Simulation summary

compound  space group  method  mean atomic volume [A^3/atom]  experiment
Ba2ZrSe4  P42/ncm  r2SCAN+rVV10  31.4  -
BaMgSn3  I4mm  r²SCAN  31.1  -
Cu2ScInO4  R-3m  r²SCAN  13.2  -
Er2MgZr  Fm-3m  r²SCAN  26.7  -
Cd2ZnTeO6  P2_1/c  r2SCAN+rVV10  11.5  -
Co2Os3Ir4C  P-3m1  PBEsol  12.4  -
Y5Rh3  P6_3/mcm  r²SCAN  23.3  -
La2BePdO6  R-3  r²SCAN  11.2  -
In2PH4I3  P3m1  rev-vdW-DF2  24.5  -
TaWS4  Pmm2  rev-vdW-DF2  20.2  -
rhombohedral lanthanum gallate  -  r²SCAN  11.8  volume = 11.91 Å³/atom (diffraction)
Ba2SrUO6  R-3  PBEsol  17.1  -
WMo3C4  P-6m2  r²SCAN  10.4  -
KNaSe  P4/nmm  r2SCAN+rVV10  28.3  KNaSe (Pnma): volume = 28.00 Å³/atom (diffraction)
BiCuS2  Pnma  r2SCAN+D4  21.6  volume = 21.81 Å³/atom (diffraction)
ferroelectric lithium tantalate  R3c  r²SCAN  10.5  volume = 10.56 Å³/atom (diffraction)
HgSbO3  P-31m  r²SCAN  18.3  -
LiAcSb2S  P4/nmm  r2SCAN+rVV10  25.5  -
HgBr  R-3m  optB86b-vdW  37.4  HgBr (I4/mmm): volume = 30.00 Å³/atom (diffraction)
LuCr2Ga  Fm-3m  r2SCAN+rVV10  17.1  -
CsReCl4  P4/mmm  rev-vdW-DF2  38.0  -
SrAcO2I  Cmcm  HSE06  26.1  -
NaSbO2 (sodium antimonite)  P2_1/m  HSE06+D3  14.5  -
NbO2F (niobium dioxyfluoride)  Cm  r²SCAN  16.4  -
Sn2AsSe  R-3m  r²SCAN  25.2  -
LiSnAs  Pca2_1  r²SCAN  21.9  -
KRh2B2  I4/mmm  r²SCAN  17.9  -
NaCaSb  Pnma  HSE06+D3  27.0  -
YGeH  Cmcm  r²SCAN  15.6  -
RaPb2F6  I4/mmm  r2SCAN+rVV10  18.4  -
YZrS2  P63/mmc  r²SCAN  19.4  -
Li2H(OH)  P4/nmm  rev-vdW-DF2  10.7  -